{"formula": "Pb2STe", "sg": "P1", "xc": "PBEsol", "cell parameter a [Å]": 4.364, "cell length b [Å]": 7.565, "c [Å]": 11.54}
{"formula": "Mg2Sc3Ni3", "sg": "P63/mcm", "case": "substitutional Co on the Ni site, 1 in every 12 substituted", "xc": "r²SCAN", "cell parameter a [Å]": 7.683, "c [Å]": 5.376, "avg. dopant–NN distance (11 neighbors) [Å]": 2.802, "relative variation of the volume per atom [%]": -0.230}
{"formula": "S", "sg": "P3221", "xc": "r²SCAN+D3(BJ)", "cell parameter a [Å]": 7.558, "c [Å]": 4.366}
{"formula": "Mg3Zn5O8", "sg": "R3m", "case": "Ca substituting for Mg (site 3 of 3), 1 in 9", "xc": "r²SCAN", "cell parameter a [Å]": 3.245, "c [Å]": 63.19, "avg. dopant–NN distance (4 neighbors) [Å]": 2.186, "relative variation of the volume per atom [%]": 1.653}
{"formula": "Ba2ScBiO6", "sg": "Fm-3m", "xc": "r²SCAN", "cell parameter a [Å]": 8.383}
{"formula": "LaYBi", "sg": "I4/mmm", "xc": "r²SCAN", "cell parameter a [Å]": 4.543, "c [Å]": 18.04}
{"formula": "CaV2O6", "sg": "C2/m", "case": "substitutional S on the O site (site 1 of 3), 1 in every 36 substituted", "xc": "r²SCAN", "cell parameter a [Å]": 10.36, "cell length b [Å]": 3.629, "c [Å]": 7.173, "average nearest-neighbor distance at the doped site [Å]": 2.061, "relative variation of the volume per atom [%]": 2.580}
{"formula": "monoclinic Sr2SiO4", "case": "substitutional Ru on the Sr site (17-fold site), 1 in every 8 substituted", "xc": "HSE06", "cell parameter a [Å]": 5.644, "cell length b [Å]": 7.128, "c [Å]": 10.96, "average nearest-neighbor distance at the doped site [Å]": 2.120, "relative variation of the volume per atom [%]": -1.009}
{"formula": "Ta5Ti2C7", "sg": "R-3m", "xc": "r²SCAN", "cell parameter a [Å]": 3.133, "c [Å]": 53.63}
{"formula": "Ba2Ag4Bi3Sb", "sg": "P-4m2", "xc": "r²SCAN", "cell parameter a [Å]": 4.980, "c [Å]": 11.69}
{"formula": "ZrCo5", "sg": "F-43m", "case": "Au substituting for Co (16-fold site), 1 in 20", "xc": "r²SCAN", "cell parameter a [Å]": 6.752, "avg. dopant–NN distance (16 neighbors) [Å]": 2.852, "relative variation of the volume per atom [%]": 1.599}
{"formula": "BaIn4Ge2", "sg": "P42/mnm", "xc": "r²SCAN", "cell parameter a [Å]": 9.141, "c [Å]": 4.535}
{"formula": "Cd2SPo", "sg": "I-42d", "case": "Se substituting for Po, 1 in 8", "xc": "r²SCAN", "cell parameter a [Å]": 6.310, "c [Å]": 12.35, "avg. dopant–NN distance (4 neighbors) [Å]": 2.705, "relative variation of the volume per atom [%]": -1.780}
{"formula": "BaPt4In6", "sg": "P-6m2", "xc": "r²SCAN", "cell parameter a [Å]": 7.836, "c [Å]": 4.449}
{"formula": "TaSi2", "sg": "P3112", "case": "substitutional vanadium on the Si site, 1 in every 18 substituted", "xc": "r²SCAN", "cell parameter a [Å]": 4.770, "c [Å]": 6.624, "avg. dopant–NN distance (14 neighbors) [Å]": 2.834, "relative variation of the volume per atom [%]": 0.595}
{"formula": "MgNiN", "sg": "P4/mmm", "xc": "PBEsol", "cell parameter a [Å]": 3.108, "c [Å]": 3.540, "crystallographic density Dx [g/cm^3]": 4.710, "mean NN distance [Å]": 1.913, "minimum atomic pair distance r_min [Å]": 1.770}
{"formula": "WTi2C2Si", "sg": "P3m1", "case": "substitutional Mn on the Ti site (site 3 of 4), 1 in every 16 substituted", "xc": "r²SCAN", "cell parameter a [Å]": 3.058, "c [Å]": 17.59, "avg. dopant–NN distance (3 neighbors) [Å]": 2.037, "relative variation of the volume per atom [%]": -0.646}
{"formula": "chalcopyrite CuAlS2", "sg": "I-42d", "case": "substitutional In on the Cu site, 1 in every 8 substituted", "xc": "r²SCAN", "cell parameter a [Å]": 5.362, "c [Å]": 10.56, "avg. dopant–NN distance (4 neighbors) [Å]": 2.765, "relative variation of the volume per atom [%]": 3.315}
{"formula": "Mg3Ru2PtSn3", "sg": "P-62m", "xc": "r²SCAN", "cell parameter a [Å]": 7.471, "c [Å]": 3.299, "crystallographic density Dx [g/cm^3]": 8.604, "mean NN distance [Å]": 2.728, "minimum atomic pair distance r_min [Å]": 2.630}
{"formula": "FePt4Ni3", "sg": "P4mm", "xc": "r²SCAN", "cell parameter a [Å]": 3.796, "c [Å]": 7.395}
{"formula": "La2ScInO6", "sg": "P21/c", "xc": "r²SCAN", "cell parameter a [Å]": 8.187, "cell length b [Å]": 5.704, "c [Å]": 5.869}
{"formula": "CsNaC2", "sg": "Pbcm", "xc": "r²SCAN", "cell parameter a [Å]": 8.318, "cell length b [Å]": 6.906, "c [Å]": 6.517}
{"formula": "Mg2ZrRh", "sg": "F-43m", "xc": "r²SCAN", "cell parameter a [Å]": 6.608}
{"formula": "oP10-FeB4", "xc": "PBEsol", "cell parameter a [Å]": 4.470, "cell length b [Å]": 5.265, "c [Å]": 2.990, "lab value": "a = 4.579, b = 5.298, c = 2.999 Å (orthorhombic Pnnm, single crystal X-ray diffraction, on the paper's own axes)"}